Calculated properties

When K₃PtIn (P3̄m1) is calculated with r2SCAN meta-GGA, the V/N is 47 Å3/atom.
We ran GW (G0W0@r2SCAN) on Co2Al4O9 (P-3c1) and found that its calculated VBM–CBM gap is 3.0 eV.
When FeSi-type PdGa is calculated with r2SCAN meta-GGA, the V/N is 15 Å3/atom. In the lab, it shows a volume of 14.68 Å³/atom (295 K, diffraction).
We ran TASK on ZnBe3Se4 (P-43m) and found that its calculated TASK band gap indirectness (E_dir − E_g) is 0.00 eV.
We ran r2SCANh on LiBiHgAl₂Te₃ (Pmm2) and found that its formation enthalpy is -0.5 eV/atom.
When Hf₆InSb (Pm3̄) is calculated with r2SCAN meta-GGA, the shear modulus G is 44 GPa and the Young's modulus is 117 GPa.
We ran r2SCAN meta-GGA on CuGe3Si (R-3m) and found that its density is 5.20 g/cc, its E_hull (compound itself excluded from the hull) is 29 meV/atom, its cohesion energy is 4.03 eV/atom and its D(E_F) is 0.08 per eV per atom.
When LiHg₂InTe₄ (I4̄) (temperature: 600, bands: hse06, carriers: holes, doping: 19) is calculated with derived from AMSET without the carriers' screening of phonons (r2SCAN's bands fitted to HSE06's, with spin-orbit coupling), and from the phonons' Boltzmann equation (r2SCAN), the ZT_max (p-type, T = 600 K, κ_ph scaled from 300 K) is 0.98.